Calculated properties

monoclinic molybdenum ditelluride (P2_1/m, monoclinic), two-dimensional structure, 2 layers by PBE+D3(BJ) → work function Φ 4.43 eV; vs measured: MoTe2 (1T' (monoclinic), P21/m): work function 4.5 eV (film, UPS)
Ta2BP, (11-20) thin film, about 8 Å thick (on the ordered crystal's own axes), with C for the outermost B by r2SCAN+SOC → DOS near EF (about ±0.2 eV) 0.480 states/eV per atom
monoclinic Mg2Be4P3N (Cm, monoclinic) by DFT-PBEsol → hole eff. mass (directional harmonic avg.) 0.402 m₀, formation energy referenced to the P-3m1 phases of MgBe2N2 and MgBe2P2 156.2 meV/atom
Li2TaNbS6 (R3) by DFT-PBE → volume per atom 19.5 Å^3/atom